Computed values

compound  space group  system  experimental value  functional  remark  result
Cl₆CoRb₂  Fm3̄m, No. 225  -  -  r2SCAN+U+rVV10  -  volume 25.1 Å³ per atom
KNi₂O₄  R3̄m, No. 166  -  -  r2SCAN+rVV10  the magnetic order is undecided  magnetization M 0.00 μB/atom
N₂VW  Pbcm, No. 57  -  -  r²SCAN  -  volume 9.8 Å³ per atom
Ge₂Ni₂Yb  I4/mmm, No. 139  -  -  r²SCAN  -  magnetization M 0.00 μB/atom
TlAgS  Pnma  -  formation enthalpy = -72.91 kJ/mol (298 K, EMF)  r²SCAN  -  enthalpy of formation -0.29 eV/atom
AlBaLaO₄  I4mm, No. 107  compare: structure  -  LDA against the same structure  -  relative energy ΔE_LDA with respect to the trial's reported lower-energy structure 26 meV/atom
Au₂P₂Pb  Cmcm, No. 63  -  -  r2SCAN+rVV10  -  enthalpy of formation -0.16 eV/atom
Ba₃BiCrO₃  P6₃/m, No. 176  -  -  r²SCAN  -  mass density 6.05 g/cc; cohesive energy of the solid 4.86 eV/atom